- Cu3TaTe4 (P-43m): PET-OMat-S (machine-learned potential) (remark: without LO-TO splitting) highest zone-center phonon frequency 214 cm-1
- ordered Mg₀.₅Zn₀.₅O (Ima2): DFT-LDA energy relative to the Cmmm order -3.098 meV/atom
- Fe5Co2Pd2Pt (Amm2): SevenNet-0 (machine-learned potential) formation energy -0.04 eV/atom
- CaZn₂Sb₂ (P-3m1), ε_biax = +3% in the (0001) plane, all other strains zero: DFT-LDA density of states within about 0.2 eV of the Fermi level 0.078 states/eV per atom, energy relative to the unstrained cell 17.14 meV/atom, mean in-plane stress, positive in tension 3.699 GPa
- W₂MoO₉ (Cmmm), +3% strain along [001], no Poisson relaxation: DFT (PBE) (remark: doubtful: the gap is so narrow that the bands may be inverted) hole mass (harmonic mean over directions) 1.838 m_e
- InGaAlP₃ (Cc): PET-OMAD-S+D3(BJ) (machine-learned potential) shear modulus (Hill average) 36.89 GPa, Young's modulus (Hill average) 95.98 GPa, highest zone-centre vibration of the computed cell 444.2 cm⁻¹, energy relative to the Cm order with 71% unlike pairs -0.941 meV/atom
- K3Li3PAs (R3m), +1.6% biaxial strain in the (0001) plane: DFT (PBEsol) theoretical smallest direct gap 1.177 eV
- marcasite RuP₂: DFT (PBE) volume 14.8 Å³/atom; vs measured: volume = 14.42 Å³/atom (diffraction)
- VNb₂TaO₈ (P2/m), [100] axis strained uniaxially by -1%: DFT (PBE) (remark: doubtful) density of states within about 0.4 eV of the Fermi level 0.462 states/eV per atom, spin polarisation near the Fermi level 33.20 %, largest spin moment on one atom 1.928 μB, energy relative to the unstrained cell -36.74 meV/atom
- hexagonal Pd₂Si, (0001)-plane biaxial strain: -2%: DFT-LDA strain normal to the (0001) plane 3.406 %
- HfW (Pm-3m), ε_biax = +2.4% in the (110) plane, all other strains zero: DFT (PBEsol) (remark: without LO-TO splitting) highest zone-center phonon frequency 151 cm-1
- ordered Cd₀.₂₅Hg₀.₂₅Zn₀.₅S (P3m1), ε_biax = +2% in the (10-10) plane, all other strains zero: SevenNet-l3i5+D3(BJ) (machine-learned potential) energy relative to the unstrained cell 8.119 meV/atom, mean in-plane stress, positive in tension 2.762 GPa
- YSc₂Al₃N₆ (C2/m): DFT (PBEsol) hole mass (harmonic mean over directions) 0.272 m_e
- MnCo₂Ni (P4/mmm): LAK density of states within about 0.2 eV of the Fermi level 0.572 states/eV per atom, mean Fermi velocity 4.567 10⁵ m/s, spin polarisation near the Fermi level -51.48 %, largest spin moment on one atom 3.378 μB
- Zr2Ti2Si3Ge (Pm): MACE-MPA-0 (machine-learned potential) shear modulus (Hill average) 88.96 GPa, Young's modulus (Hill average) 221.3 GPa
- AgAlS₂ (R3m): DFT (PBEsol) volume 18.0 Å³/atom; vs measured: AgAlS2 (P3m1): volume = 18.14 Å³/atom (diffraction)
- GeO2 (C2/c): DFT (PBEsol) theoretical band gap 3.56 eV; vs measured: GeO2 (rutile, P42/mnm): band gap = 4.6 eV (single crystal, spectroscopic ellipsometry)
- LiHgPO₄ (Pnma): DFT (PBE) (remark: doubtful: it includes the strain energy of another functional's geometry) formation energy -1.86 eV/atom
- Mg₆ZnO₇ (R-3m), [11-20] axis strained uniaxially by -1%: r2SCAN meta-GGA volume 9.3 Å³/atom
- HfRhGe (P-62m), (0001)-plane biaxial strain: -2%: DFT (PBEsol) density of states within about 0.2 eV of the Fermi level 0.543 states/eV per atom, energy relative to the unstrained cell 10.86 meV/atom, mean in-plane stress, positive in tension -5.878 GPa
- Y₃In₅N₈ (Cmm2): DFT-LDA longest distance from N to its first shell of neighbours 2.409 Å
- palmierite-type Sr₃V₂O₈, [0001] axis strained uniaxially by +1.2%: HSE06 hybrid DFT theoretical band gap 5.22 eV; vs measured: unstrained Sr3V2O8 (R-3m): optical gap = 3.75 eV (powder, diffuse reflectance edge)
- ordered Hf₀.₇₅Zr₀.₂₅O₂ (P-4m2): HSE06@PBE theoretical band gap 6.44 eV
- TiMoCo₆ (P-6m2), ε_biax = +2.4% in the (0001) plane, all other strains zero: r2SCAN meta-GGA mean distance to the nearest neighbour 2.482 Å, shortest distance from Mo to its first shell of neighbours 2.546 Å, longest distance from Mo to its first shell of neighbours 2.579 Å
- Pd₂RuPtSi₈ (Pmm2): DFT (PBE) theoretical band gap 0.00 eV
- α-Si3N4 (P31c), +0.5% biaxial strain in the (0001) plane: DFT (PBE) energy relative to the unstrained cell 0.764 meV/atom, mean in-plane stress, positive in tension 2.356 GPa
- AuAg₂Cd (Fm-3m): DFT (PBEsol) density 12.51 g/cm³, mean distance to the nearest neighbour 2.829 Å, lattice constant a 6.533 Å, mean distance from the Au site to its 8 nearest neighbours 2.829 Å
- hexagonal La₂O₃, (0001)-plane biaxial strain: -1.6%: DFT (PBEsol) strain normal to the (0001) plane 2.061 %
- SnO, nanosheet, +4% in-plane biaxial strain: r2SCAN meta-GGA energy relative to the unstrained cell 26.70 meV/atom, mean in-plane stress, positive in tension 2.881 N/m
- AgAlPt₃O₈ (R3m), (0001)-plane biaxial strain: -2%: MACE-MPA-0+D3(BJ) (machine-learned potential) volume 11.6 Å³/atom
- tetragonal TlInTe2 (I4/mcm): DFT (PBEsol) (remark: doubtful: the gap is so narrow that the bands may be crossed or inverted) theoretical smallest direct gap 0.327 eV
- PtAu (P-6m2), ε_biax = +2.25% in the (0001) plane, all other strains zero: DFT (PBEsol) mean distance to the nearest neighbour 2.846 Å, shortest distance from Au to its first shell of neighbours 2.846 Å, longest distance from Au to its first shell of neighbours 2.895 Å